Simulation summary

## MgScAu2 [Fm-3m]
LDA results
calculated energy gap: 0.00 eV

## Al2 Se3 (110) [Imm2, no. 44], 14.5-Å-thick slab
GGA-PBEsol results
VBM depth below vacuum: 6.23 eV

## Mo1 S4 Te2 W2, 2D sheet
r²SCAN results
remark: doubtful
VBM depth below vacuum: 4.81 eV

## Fe1 Ni3 [P4/mmm, no. 123], manganese replacing nickel (Mn_Ni) (next to 12 Ni), 1 of 24 replaced
r²SCAN results
density of states N(E) averaged over approximately EF ± 0.4 eV: 0.833 states/eV per atom
electron spin polarization in an energy window around EF: -65.69 %
net spin magnetisation per cell: 42.49 μB
largest local magnetic moment (spin contribution): 3.639 μB

## Co2 Ni5 Pd2, (100)-oriented film, thickness: approx. 10 Å, indexing: ordered cell, substitution: Mn for outermost Co
r²SCAN results
density of states N(E) averaged over approximately EF ± 0.2 eV: 0.932 states/eV per atom
electron spin polarization in an energy window around EF: -68.36 %
largest local magnetic moment (spin contribution): 4.159 μB

## Ca1 Ga1 Sc1 [P4/nmm, no. 129], neutral calcium vacancy (V_Ca), 24 atoms/cell
r²SCAN+SOC results
density of states N(E) averaged over approximately EF ± 0.4 eV: 0.770 states/eV per atom

## La2PbI2 [P-3m1]
optB86b-vdW results
Hill shear modulus: 11.03 GPa
aggregate Young's modulus Y (VRH): 28.15 GPa
second-order elastic constant C11: 46.81 GPa
second-order elastic constant C12: 17.36 GPa
second-order elastic constant C13: 12.52 GPa
second-order elastic constant C33: 23.27 GPa

## Ru3 V1, (111)-oriented film, ~9 Å thick
GGA-PBEsol results
a: 5.314 Å
mean distance to the closest neighbouring atom: 2.499 Å
thickness t measured between outermost atomic centres: 6.400 Å

## Zr4GeC2S [P-6m2]
PET-OMAD-S (machine-learned potential) results
heat of formation: -1.21 eV atom⁻¹

## S1 Se1 W1 [Pnma, no. 62], 2D sheet, layer count 1
HISS results
calculated lowest direct band-gap energy E_dir: 2.252 eV
directionally averaged hole effective mass (harmonic mean): 0.352 m0
experiment: S1 Se1 W1 (alloy, P63/mmc): optical gap = 1.77 eV (1 layer, micro-photoluminescence peak)

## ordered Ga0.8Al0.2P0.6As0.4 [Cm, no. 8], neutral gallium vacancy (V_Ga) (site 4 of 4), 30 atoms/cell
r²SCAN+D3(BJ)-ATM results
calculated widest band gap in the vicinity of the Fermi level: 1.653 eV
calculated electronic gap between occupied and empty levels: 0.000 eV

## Cs1 N2 V1 [Fd-3m, no. 227]
r²SCAN results
Hill shear modulus: 49.68 GPa
aggregate Young's modulus Y (VRH): 130.4 GPa
ν (Hill average): 0.312
longitudinal wave speed cL in a polycrystal: 6.110 km s⁻¹
polycrystalline shear wave velocity: 3.194 km s⁻¹
θD from elastic constants: 405.4 K

## Ir1 Mn1 Sn1 [F-43m, no. 216]
r²SCAN+rVV10 results
density of states N(E) averaged over approximately EF ± 0.4 eV: 0.655 states/eV per atom
electron spin polarization in an energy window around EF: -32.10 %
largest local magnetic moment (spin contribution): 3.977 μB

## ordered Ti3Mo0.5W0.5Si4 [Cmmm, no. 65]
MACE-MPA-0 (machine-learned potential) results
Hill shear modulus: 60.19 GPa
aggregate Young's modulus Y (VRH): 161.5 GPa
maximum zone-centre vibrational frequency of the computational cell: 376.9 1/cm
ΔE_mix vs. Pmmm Ti3MoSi4 and Pmmm Ti3WSi4: -1.589 meV per atom
ν (Hill average): 0.342
longitudinal wave speed cL in a polycrystal: 6.654 km s⁻¹

## In1 Sn1 Zr1 (001) [Cmcm, no. 63], 8.3-Å-thick slab
r²SCAN+SOC results
density of states N(E) averaged over approximately EF ± 0.2 eV: 0.677 states/eV per atom

## Be1 Cd1 P4 Si2 [I-4, no. 82]
r²SCAN results
calculated density: 3.315 g cm⁻³
mean distance to the closest neighbouring atom: 2.271 Å
a: 5.374 Å
c-axis lattice parameter: 10.46 Å
average nearest-neighbor distance around Si (CN = 4): 2.259 Å